Task: estimate the MACE-MPA-0 (machine-learned potential) result for CoIr [C2/m].
Answer: volume 13 A^3/atom

Q: What does GGA-PBE give for a Nb_Hf center (next to 1 S and 5 Se) in a sheet of ZrHf₂S₂Se₄ (1 in 6)?
A: The unit cell dimension a is 3.707 angstrom, the unit-cell parameter b is 19.28 angstrom, the height difference Δz between the highest and lowest atoms is 3.275 angstrom, the avg. dopant–NN distance (6 neighbors) is 2.616 angstrom and the relative change in area per atom is -1.662 %.

Task: estimate the PBEsol+D3 result for Cu₃Se₂ [Cm].
Answer: density of states N(E) averaged over approximately E_F ± 0.4 eV 0.566 states/eV per atom

Task: estimate the PET-OMat-S (machine-learned potential) result for the (112̄0) surface of MnCdS₂ [R3m] (4.1 Å film) (remark: not the ground state).
Answer: surface energy γ 0.3 J m-2

Q: What does GGA-PBE give for a neutral Se-on-Mo antisite in TaMoS2Se2 [P-6m2] (24-atom cell, from the pure elements) (remark: doubtful: it includes the strain energy of another functional's geometry)?
A: The formation enthalpy is 5.0 eV.

Task: estimate the PET-MAD-S 1.6 (machine-learned potential) result for ferroelectric sodium nitrite.
Answer: volume 13 A^3/atom
As measured, it has a volume of 13.92 Å³/atom (diffraction).

Task: estimate the RPBE result for Li8Na4HgPb3 [Pm-3m].
Answer: density of states N(E) averaged over approximately E_F ± 0.4 eV 0.350 states/eV per atom

Task: estimate the GGA-PBE result for the (1 0 0) surface of NbVO₄ [Imm2] (6.0 Å film).
Answer: WF 4.3 eV

Task: estimate the GGA-PBEsol result for PdK₂O₂ [Immm].
Answer: volume 17 A^3/atom

Q: What does GGA-PBEsol give for BaNCSCl [P2₁/m]?
A: The formation energy is -1.1 eV atom⁻¹.

Task: estimate the r2SCAN+D3(BJ) result for a freestanding sheet of BiSbSTe₂ [R3m] (1 layer) (remark: doubtful).
Answer: electron affinity 4.2 eV

Task: estimate the GGA-PBEsol result for the (110) surface of B11 ZrAg [P4/nmm] (9.7 Å film).
Answer: WF 4.2 eV

Task: estimate the r²SCAN result for the (110) surface of half-Heusler TiCoSb [F-43m] (10.4 Å film).
Answer: electron affinity 4.1 eV

Task: estimate the GGA-PBE result for the (11-20) surface of WTiC2 [P-6m2] (7.2 Å film) (remark: doubtful: it includes the strain energy of another functional's geometry).
Answer: surface energy γ 2.2 J m-2

Q: What does PBE+D3(BJ) give for a Br_S center (site 3 of 3) in ordered In₀.₅Ga₀.₅S₀.₇₅Se₀.₂₅ [P3m1] (1 in 12)?
A: The unit cell dimension a is 3.781 angstrom, the unit cell dimension c is 16.09 angstrom, the avg. dopant–NN distance (3 neighbors) is 2.784 angstrom and the atomic volume change ΔΩ/Ω_0 is 0.956 %.

Task: estimate the PBEsol+D3(BJ) result for the (11-20) surface of wurtzite InAs [P63mc] (6.4 Å film).
Answer: computed band gap E_g 1.0 eV
Experiment gives InAs (wurtzite, P63mc) a band gap of 0.48 eV (nanostructure, 10 K, polarized photocurrent spectroscopy).

Task: estimate the GGA-PBEsol result for ordered Mg₀.₂₅Cd₀.₇₅Se₀.₅Te₀.₅ [Pm].
Answer: unit cell dimension a 7.249 angstrom, unit-cell parameter b 4.440 angstrom and unit cell dimension c 7.662 angstrom

Task: estimate the HSE06@PBE result for the (1 0 0) surface of silver selenide [Cmcm] (6.9 Å film).
Answer: computed band gap E_g 1.9 eV
As measured, bulk Ag2Se (β, orthorhombic, P212121) has a band gap of 0.15 eV (bulk).

Q: What does GGA-PBE give for the (1 1 1) surface of L12 FePd₃ (9.0 Å film)?
A: The density of states N(E) averaged over approximately E_F ± 0.2 eV is 0.886 states/eV per atom, the electron spin polarization in an energy window around E_F is -52.20 % and the largest local spin magnetic moment μ_spin is 3.304 Bohr magnetons.

Task: estimate the HSE result for InAl2GaO6 [R3] (remark: doubtful: it includes the strain energy of another functional's geometry).
Answer: ΔE_mix vs. R3 InAl₃O₆ and R3 InGa₃O₆ 11.99 meV per atom

Q: What does DFT-LDA give for silicon-III?
A: The volume is 18 A^3/atom.
In experiments on Si (Ia-3), the volume is 18.26 Å³/atom (diffraction).

Task: estimate the GGA-PBEsol result for ordered YScAl₀.₅Ga₀.₅N₃ [C2] (remark: doubtful: the cell and its end members may not have kept one structure).
Answer: ΔE_mix vs. Imm2 YScAlN₃ and Imm2 YScGaN₃ -3.136 meV per atom

Task: estimate the GGA-PBE result for Sb substituting for As in Al3P2As [P3m1] (1 in 4).
Answer: unit cell dimension a 3.975 angstrom, unit cell dimension c 9.733 angstrom, avg. dopant–NN distance (4 neighbors) 2.589 angstrom and atomic volume change ΔΩ/Ω_0 2.191 %

Task: estimate the GGA-PBE result for the (101̄0) surface of NiAs-type vanadium phosphide (8.0 Å film).
Answer: density of states N(E) averaged over approximately E_F ± 0.2 eV 0.884 states/eV per atom

Task: estimate the HSE result for a freestanding sheet of bismuth telluroiodide (under +0.75% of biaxial strain in its plane) (remark: doubtful).
Answer: electron affinity 4.2 eV

Task: estimate the MACE-MPA-0 (machine-learned potential) result for scandium aluminate [R3̄].
Answer: compression modulus 196 GPa
Measurements on ScAlO3 (GdFeO3-type perovskite, Pnma) find a bulk modulus of 218 GPa (isothermal, from high-pressure compression).

Task: estimate the rSCAN result for the (0 0 1) surface of lithium nitride hydride [I4₁/a] (7.4 Å film) (remark: doubtful: it includes the strain energy of another functional's geometry).
Answer: surface energy γ 0.9 J m-2

Q: What does GGA-PBE give for 3C-silicon carbide?
A: The computed band gap E_g is 1.4 eV.
In experiments on SiC (F-43m), the band gap is 2.2 eV (3C, 298 K).

Q: What does GGA-PBE give for the (112̄0) surface of VNb₂HfC₄ [R3m] (4.7 Å film)?
A: The surface energy γ is 3.2 J m-2.

Task: estimate the MACE-MPA-0 (machine-learned potential) result for the (112̄0) surface of WC-type niobium nitride (14.6 Å film).
Answer: surface energy γ 2.4 J m-2

Q: What does MACE-MPA-0+D3(BJ) (machine-learned potential) give for the (100) surface of SnSiO4 [P-421m] (9.1 Å film)?
A: The surface energy γ is 1.3 J m-2.

Q: What does DFT-LDA give for a neutral Cu interstitial in RbCu4S3 [P4/mmm] (32-atom cell, from the pure elements) (remark: doubtful: it includes the strain energy of another functional's geometry)?
A: The formation enthalpy is 0.3 eV.